Simulation summary

spinel FeCr2S4 (Fd-3m), at 4 GPa
functional: PET-OMat-S (machine-learned potential)
cell volume per atom: 16.7 Å^3/atom
experimental value: FeCr2S4 (Fd-3m) at ambient pressure: volume = 17.85 Å³/atom (diffraction)

tetragonal ordered Hf0.5Zr0.5O2 (P-4m2, no. 115), -2% (001) biaxial strain
functional: RPBE
cell volume per atom: 11.4 Å^3/atom

cubic Cs3ScCl6 (Fm-3m, no. 225), in the unit cell of Rb3ScCl6
functional: BLYP
calculated band gap: 4.08 eV

tetragonal CaAu2O4 (I41/a, no. 88)
functional: r2SCAN
remark: doubtful
CBM effective mass: 2.56 m_e

cubic PdCu3 (Pm-3m, no. 221), in the unit cell of PdAu3
functional: PBE
lowest Γ-point phonon frequency excluding acoustic modes (imaginary reported as negative): 51.89 cm⁻¹

monoclinic ordered Sn0.5Ge0.5O2 (P2/c, no. 13), -2.4% (100) biaxial strain
functional: B3LYP
calculated band gap: 4.12 eV

rhombohedral LiGaTe2 (R3m, no. 160)
functional: PBEsol
remark: doubtful
density of states within about 0.2 eV of the Fermi energy: 0.053 states/eV per atom

orthorhombic Zn3S2Se (Imm2, no. 44), -3% biaxial (010) strain at constant perpendicular cell length
functional: PBEsol
ΔE vs. the undeformed cell: 21.97 meV atom⁻¹
⟨σ∥⟩ (tension positive): -5.903 GPa

monoclinic ordered In0.25Ga0.25Al0.5Sb0.25As0.75 (Pm, no. 6), under an applied pressure of 1 GPa
functional: PBEsol
unit-cell parameter a: 7.194 Å
b-axis length: 4.135 Å
lattice parameter c: 7.194 Å
ρ_calc: 4.813 g/cm³
mean nearest-neighbour (NN) spacing: 2.511 Å
shortest bond length from Al to its first coordination sphere: 2.478 Å

orthorhombic AuAlSSe (Pmn21, no. 31)
functional: MACE-MPA-0 (machine-learned potential)
remark: without LO-TO splitting
top zone-centre optical mode: 360 cm⁻¹

orthorhombic ZrTi2Pb2Sn2 (Fmmm, no. 69)
functional: LDA
remark: doubtful: it relaxed to a cell whose proportions differ from the given one's by over 8%
density of states within about 0.2 eV of the Fermi energy: 0.681 states/eV per atom

cubic SnTe
functional: HSE06
remark: doubtful: the cell's symmetry or starting geometry may have kept it from a lower structure
calculated band gap: 0.38 eV
experimental value: band gap = 0.3 eV (rock-salt, 0 K, direct)

hexagonal Ca2Sc2CAs2 (P-6m2, no. 187), ε_[0001] = +1.2%, uniaxial
functional: PBE
remark: without LO-TO splitting
top zone-centre optical mode: 363 cm⁻¹

tetragonal TaRu, +2% (001) biaxial strain
functional: LDA
density of states within about 0.2 eV of the Fermi energy: 1.079 states/eV per atom
average Fermi velocity: 4.538 10⁵ m/s
ΔE vs. the undeformed cell: 13.65 meV atom⁻¹
⟨σ∥⟩ (tension positive): 6.199 GPa

monoclinic Rb2NaAgTi2O6 (C2, no. 5), [001]–[010] shear strain: +2.25%
functional: PET-OMAD-S (machine-learned potential)
ΔE vs. the undeformed cell: 0.251 meV atom⁻¹
shear component of the stress tensor: 0.509 GPa

tetragonal Zn2Cd3Sn3O8 (P4mm, no. 99)
functional: optB88-vdW
remark: doubtful: it includes the strain energy of another functional's geometry
ΔHf: -1.14 eV/atom

Pb5S3Se2 (R-3m), +4.5% biaxial strain in the (0001) plane, other dimensions held
functional: RPBE
ΔE vs. the undeformed cell: 34.84 meV atom⁻¹
⟨σ∥⟩ (tension positive): 3.899 GPa

TlGaTi2S6 (Pmm2)
functional: RPBE
calculated band gap: 0.20 eV

tetragonal TlIn2P3 (I-4m2, no. 119)
functional: PBE
unit-cell parameter a: 4.253 Å
lattice parameter c: 18.01 Å
ρ_calc: 5.372 g/cm³
mean nearest-neighbour (NN) spacing: 2.593 Å

gamma-Si3N4 (Fd-3m), at 6 GPa
functional: PBE
remark: doubtful
hole eff. mass (directional harmonic avg.): 0.780 m_e

orthorhombic InAgO (Cmme, no. 67)
functional: PBE+D3
density of states within about 0.4 eV of the Fermi energy: 0.138 states/eV per atom
maximum phonon frequency at Γ (simulation cell): 434.1 cm⁻¹

tetragonal CaPbZr2O6 (P4/mmm, no. 123)
functional: PBEsol
remark: doubtful
hole eff. mass (directional harmonic avg.): 1.797 m_e

orthorhombic Ta3MoO8 (Immm, no. 71), under an applied pressure of 20 GPa
functional: r2SCAN
density of states within about 0.4 eV of the Fermi energy: 0.210 states/eV per atom
spin polarization P close to the Fermi level: -29.04 %
largest local magnetic moment (spin contribution): 1.871 μ_B

monoclinic SbFeO2F2 (C2/c, no. 15), under an applied pressure of 4 GPa
functional: HSE03
calculated direct gap Eg,dir: 2.119 eV
largest local magnetic moment (spin contribution): 4.268 μ_B